Computed values

| Crystal | Symmetry | Case | Method | Formation energy [eV per atom] | observed |
|---|---|---|---|---|---|
| rock-salt YAs | - | - | r2SCAN | -1.82 | formation enthalpy -77.4 kcal/mol (NaCl structure) |
| LiMgAs | F-43m | - | r2SCAN | -0.89 | - |
| TlFe2S2 | Cmmm | - | r2SCAN+rVV10 | -0.47 | - |
| BaAl2O(BO3)2 | C2, #5 | no spin | r2SCAN | -3.02 | - |
| RbLaTiO4 | P4/nmm, #129 | - | r2SCAN | -3.19 | - |
| aragonite-type SmBO3 | - | - | PBE | -3.03 | - |
| Co3OF4 | Imm2, #44 | - | r2SCAN+U | -2.05 | - |
| Gd2IrGe | Amm2, #38 | - | r2SCAN | -0.86 | - |
| Ag2ReI2Cl4 | I4/mmm, #139 | - | r2SCAN+rVV10 | -0.46 | - |
| HS2O3Cl3 | P1, #1 | - | r2SCAN+D4 | -0.61 | - |
| RbMnHfF7 | Cm, #8 | - | r2SCAN+U | -3.57 | - |
| SrPd2Ge | R-3m | - | r2SCAN | -0.71 | - |
| Zn4GaAsS4 | I-4, #82 | - | r2SCAN | -0.78 | - |
| K2BaO2 | Cc, #9 | - | HSE06 | -1.58 | - |
| MoOsIr | P2/m, #10 | - | r2SCAN | -0.21 | - |
| Li3MgPd4Bi2 | R3m | - | r2SCAN | -0.44 | - |
| Cs4CrAgAs3 | Pm | - | r2SCAN+rVV10 | -0.48 | - |
| CsSnCl3 | R3c, #161 | - | r2SCAN+rVV10 | -1.71 | - |
| Ni5SbO8 | Immm, #71 | - | r2SCAN+U | -1.25 | - |
| Li8Sb2O7 | Cm, #8 | - | r2SCAN | -1.86 | - |
| HfPtZnGa4 | P4/mmm | - | r2SCAN | -0.47 | - |
| Cs2PdI2Cl4 | I4/mmm | - | HSE06 | -1.21 | - |
| YCu2BeSi | I4mm, #107 | - | PBE | -0.41 | - |
| YRh3 | P63/mmc | - | r2SCAN | -0.60 | - |
| LaZn2 | P6/mmm, #191 | - | r2SCAN | -0.37 | LaZn2 (Imma): formation enthalpy -101 kJ/mol (give or take 0.061, at 298 K, by solution calorimetry in tin) |
| Rb2ZnCo2S4 | P4_2/nnm, #134 | - | r2SCAN | -0.90 | - |
| WBeB | P6_3/mmc, #194 | - | PBE | -0.28 | - |
| CsVCl2F | C2/m, #12 | - | r2SCAN+rVV10 | -2.41 | - |
| Cu2GaAlTe4 | I-4, #82 | - | r2SCAN | -0.38 | - |
| NaOCN | P21/c | - | PBE | -0.95 | - |
| NaLiBi2O6 | R3, #146 | - | r2SCAN | -1.27 | - |
| CsSr2Cl5 | I-4m2, #119 | - | r2SCAN+rVV10 | -2.60 | - |